Simulation summary

Compound & Space group & System & Method & Remark & Result & experiment \\
\hline
Ta$_{2}$NbSi$_{6}$ & No. 21 & - & DFT-LDA & - & computed energy gap 0.0 eV & - \\
Ni$_{3}$Cu$_{4}$ & No. 139 & at 16 GPa & DFT-LDA & - & DOS within ~0.2 eV of E$_{F}$ 0.852 states/eV per atom; spin polarization P close to the Fermi level -36.34 %; largest atomic spin magnetic moment 0.338 μ_B & - \\
CaCuSnO$_{4}$ & No. 107 & at 3 GPa & GGA-PBEsol & - & relative change in volume ΔV/V$_{0}$ -2.144 % & - \\
MgAu$_{2}$Al & No. 194 & - & MACE-MPA-0 (machine-learned potential) & - & volume 18 Å3/atom & - \\
HfSnS$_{2}$Te$_{2}$ & No. 156 & - & optB88-vdW & doubtful: it includes the strain energy of another functional's geometry & enthalpy of formation -0.8 eV per atom & - \\
NaCrTe$_{2}$ & No. 166 & - & SevenNet-0 (machine-learned potential) & - & Hill shear modulus 16.26 GPa; Young's modulus E in the Hill approximation 41.99 GPa; single-crystal elastic constant C11 56.86 GPa; single-crystal elastic constant C12 19.78 GPa; single-crystal elastic constant C13 23.33 GPa; single-crystal elastic constant C33 55.04 GPa & - \\
rhombohedral aluminium carbide & - & - & HSE & - & computed energy gap 2.2 eV & band gap = 2.3 eV (single crystal, optical absorption) \\
TaW & No. 65 & -3.6% biaxial strain in the (100) plane & GGA-PBEsol & - & volume 16 Å3/atom & - \\
FePd (iron palladium) & No. 221 & - & GGA-PBE & not the ground state & net spin moment 1.7 Bohr magnetons per atom & Fe0.5Pd0.5 (alloy, Fm-3m): saturation moment per atom = 1.604 μB \\
LiCr2InF8 & I422 & -1.2% biaxial strain in the (001) plane & GGA-PBE & - & volume 12 Å3/atom & - \\
Mn6ZnSnC2 & P4/mmm & +2.4% uniaxial strain along [100] & MACE-MPA-0 (machine-learned potential) & - & E$_{strained}$ − E$_{unstrained}$ 4.298 meV/atom; uniaxial tensile stress (negative in compression) 4.745 GPa & - \\
NaLiNbO2 & P3m1 & - & revTPSS & - & DOS within ~0.2 eV of E$_{F}$ 0.348 states/eV per atom & - \\
B11 TiAg & - & +1.5% uniaxial strain along [100] & GGA-PBEsol & - & volume 17 Å3/atom & unstrained TiAg (P4/mmm): volume = 17.17 Å³/atom (diffraction) \\
Pb$_{2}$SeTe & No. 156 & on the lattice of Hg2SeTe & PBE0 & - & computed energy gap 0.0 eV & unstrained PbSe0.5Te0.5 (alloy, Fm-3m): band gap = 0.3 eV (300 K, optical gap) \\
PdNiGe$_{2}$ & No. 26 & - & DFT-LDA & - & unit-cell edge length a 3.465 Å; lattice constant b 5.947 Å; c 5.467 Å; density ρ 9.150 g/cm³; mean nearest-neighbour distance 2.368 Å & - \\
PbZrO$_{2}$Se & No. 123 & at 20 GPa & GGA-PBE & doubtful: the cells may differ in a second way, such as a distortion that only some of them made, so their differences needn't come from the stated change & unit-cell edge length a 4.035 Å; c 5.039 Å; density ρ 8.288 g/cm³; mean nearest-neighbour distance 2.288 Å; shortest O–neighbor distance in the first coordination shell 2.014 Å; distance from oxygen to the furthest atom in its first coordination sphere 2.030 Å & - \\
In4Te3S & Cmmm & +1.6% biaxial strain in the (001) plane, other dimensions held & HSE06@PBE & - & computed energy gap 0.6 eV & - \\
MoVSe$_{4}$ & No. 187 & -2.25% biaxial strain in the (0001) plane & rev-vdW-DF2 & - & unit-cell edge length a 3.234 Å; c 12.95 Å; density ρ 6.551 g/cm³; mean nearest-neighbour distance 2.498 Å; shortest Se–neighbor distance in the first coordination shell 2.470 Å; distance from selenium to the furthest atom in its first coordination sphere 2.526 Å & - \\
TiSi$_{3}$O$_{8}$ & No. 42 & - & r²SCAN & doubtful & effective mass of electrons 6.64 m0 & - \\
Ga$_{3}$AlP$_{3}$As & No. 8 & +3% biaxial strain in the (010) plane & GGA-PBE & - & effective mass of electrons 0.07 m0 & - \\
WS$_{3}$ (tungsten trisulphide) & No. 221 & - & r²SCAN & - & density ρ 4.591 g/cm³; mean nearest-neighbour distance 2.331 Å; unit-cell edge length a 4.661 Å; average distance from the S site to its 2 nearest neighbors 2.331 Å & - \\
Sb$_{4}$Se$_{3}$Te$_{3}$ & No. 10 & - & PBE+D3(BJ) & - & unit-cell edge length a 7.184 Å; lattice constant b 4.152 Å; c 9.947 Å; density ρ 6.365 g/cm³; mean nearest-neighbour distance 2.900 Å; conventional unit cell angle β 103.3 degrees & - \\
ZrSe2 & - & sheet, on the lattice of PtSe2 & HSE & - & conduction band minimum below the vacuum level 5.1 eV & - \\
KNbO3 & Pm-3m & -1% biaxial strain in the (001) plane & GGA-PBEsol & without LO-TO splitting & top zone-centre optical mode 516 cm^-1 & unstrained KNbO3 (cubic, Pm-3m): highest zone-centre phonon = 815 cm⁻¹ (1180 K, LO3 mode, IR reflectance) \\